Simulation summary

Compound & Symmetry & System & Functional & Remark & Result & expt. \\
\hline
Mg2Zn3Se4Te & Imm2 & - & r²SCAN & doubtful & hole mass (harmonic mean over directions) 0.672 m_e & - \\
wurtzite CdO & P63mc & -1% uniaxial strain along [1-100] & PBEsol & without LO-TO splitting & highest zone-center phonon frequency 438 cm⁻¹ & unstrained CdO (rocksalt, Fm-3m): highest zone-centre phonon 262 cm⁻¹ (infrared measurements) \\
MgPd2Sn intermetallic & Fm-3m & - & r²SCAN & without LO-TO splitting & highest zone-center phonon frequency 242 cm⁻¹ & - \\
NaCaSeCl & R3m & - & MS2 & - & formation energy -1.95 eV per atom & - \\
RbBrF2 & R-3m & -0.75% biaxial strain in the (0001) plane & HSE06 & - & lowest optical phonon at the zone centre (negative if imaginary) 69.53 cm⁻¹ & - \\
MnBeZn2O4 (manganese beryllium zinc oxide) & I-42m & -2.4% [110] uniaxial strain, lateral dimensions fixed & PBEsol+DMFT & - & computed band gap 2.79 eV & - \\
hexagonal VSi2 & - & uniaxial [11-20] strain of -2.4% & WC & - & computed band gap 0.00 eV & unstrained VSi2 (P6222): band gap 0 eV (a metal, no gap) \\
Cu3Au-type Ni3Sn & - & - & PBEsol+DMFT & - & largest lasting moment of a d shell in the paramagnet 0.092 μB; largest instantaneous moment of a d shell 0.985 μB; mass enhancement of the quasiparticles 1.598 & - \\